Calculated properties

When GeSe2 (I-42d) is calculated with GGA-PBEsol, the V/N is 26.8 A^3/atom. When B2 RhAl (Pm-3m) is calculated with HSE06 hybrid DFT (remark: doubtful: it includes the strain energy of another functional's geometry), the formation energy per atom is -1.37 eV per atom. In experiments on it, the formation enthalpy is -212.7 kJ/mol (powder, direct synthesis calorimetry). We ran r2SCAN meta-GGA on Cu2SnBi (P-6m2) and found that its DOS within ~0.4 eV of E_F is 0.366 states/eV per atom. When Ru3Co2Ni (No. 156) is calculated with HSE06 hybrid DFT, the DOS within ~0.4 eV of E_F is 0.474 states/eV per atom, the spin polarization ratio near the Fermi energy is -8.28 % and the maximum site-projected spin moment is 2.204 μB. We ran GGA-PBEsol on Zr6Ge2N (No. 162) and found that its formation energy per atom is -0.57 eV per atom. When BaAg2SbAs (No. 107) ((1,1) superlattice) is calculated with WC, the DOS within ~0.4 eV of E_F is 0.385 states/eV per atom. We ran r2SCAN meta-GGA on Fe3Pd2Pt2Ni (No. 107) ((1,1) superlattice) and found that its magnetic moment per atom is 1.50 μB per atom. When Cs2AuCuSe2 (C2/m) is calculated with SOGGA (remark: doubtful: it includes the strain energy of another functional's geometry), the formation energy per atom is -0.66 eV per atom.